We ran r²SCAN on tetragonal TaPt2Al intermetallic [#123] and found that its lowest optical phonon at the zone centre (negative if imaginary) is 84.50 cm⁻¹.
When CaCu5-type LaCu5 [P6/mmm] is calculated with PET-OMAD-S (machine-learned potential), the elastic constant C44 is 28.99 GPa, the Poisson's ratio (Hill average) is 0.357, the longitudinal speed of sound in a polycrystal is 4.121 km/s, the transverse speed of sound in a polycrystal is 1.943 km/s and the elastic Debye temperature is 262.4 K. In the lab, LaCu5 (P6/mmm) shows a Debye temperature of 258.9 K (Haucke compound, polycrystal, calorimetric, low-temperature calorimetry).
When rock-salt TlCl [Fm-3m] is calculated with GGA-PBEsol, the volume is 31.6 Å³ per atom. When TlCl (Pm-3m) is measured, the volume is 29.68 Å³/atom (diffraction).
We ran r²SCAN on cubic Mg2Cd intermetallic [#225] and found that its volume is 25.1 Å³ per atom.
We ran GGA-PBEsol on cubic Cu3Rh intermetallic [#221] and found that its volume is 12.0 Å³ per atom.
When MgAl2O4 spinel [Fd-3m] (-2% uniaxial strain along [001]) is calculated with GGA-PBEsol, the lowest optical phonon at the zone centre (negative if imaginary) is 248.0 cm⁻¹, the mean lattice thermal conductivity at 300 K is 34.75 W/(m K), the lattice thermal conductivity across the c axis at 300 K is 34.13 W/(m K), the lattice thermal conductivity along the c axis at 300 K is 36.00 W/(m K) and the mean lattice thermal conductivity at 300 K with a single isotope of each element is 35.15 W/(m K). Measurements on unstrained MgAl2O4 (Fd-3m) find a thermal conductivity of 15 W/(m K) (ceramic). Measurements on unstrained MgAl2O4 (spinel, Fd-3m) find a thermal conductivity of 0.15 W/(cm K) (single crystal, 298 K).
When cubic YCu intermetallic [#221] is calculated with GGA-PBEsol, the density of states within about 0.2 eV of the Fermi level is 0.582 states/eV per atom, the mean Fermi velocity is 5.840 10⁵ m/s, the shear modulus (Hill average) is 37.84 GPa, the Young's modulus (Hill average) is 97.65 GPa, the elastic constant C11 is 123.3 GPa and the elastic constant C12 is 54.75 GPa. Experiment gives it a C11 of 116 GPa and a C12 of 47.7 GPa.
When B2 RuAl [Pm-3m] (-1.6% uniaxial strain along [110]) is calculated with GGA-PBEsol, the density is 8.127 g/cm³, the mean distance to the nearest neighbour is 2.556 Å, the shortest distance from Al to its first shell of neighbours is 2.556 Å, the longest distance from Al to its first shell of neighbours is 2.587 Å and the mean transverse strain is 0.442 %. Experiment gives unstrained RuAl (CsCl type (B2), Pm-3m) a density of 7.87 g/cm³ (theoretical density).
When trigonal YAlN2 (yttrium aluminum nitride) [#156] is calculated with revTPSS, the electron effective mass is 0.24 electron masses.
We ran EAM (force field) on cubic CoAgAl2 intermetallic [#225] (remark: without LO-TO splitting) and found that its highest zone-center phonon is 218 cm⁻¹.
When magnesite (magnesium carbonate) is calculated with PET-OMAD-S (machine-learned potential) (remark: without LO-TO splitting), the highest zone-center phonon is 1434 cm⁻¹. Experiment gives it a highest zone-centre phonon of 1446 cm⁻¹ (single crystal, Raman).
When trigonal TiHfCAs [#156] is calculated with r²SCAN, the resistivity times mean free path, ρλ (in the basal plane) is 10.22 10⁻¹⁶ Ω m² and the resistivity times mean free path, ρλ (along c) is 34.31 10⁻¹⁶ Ω m².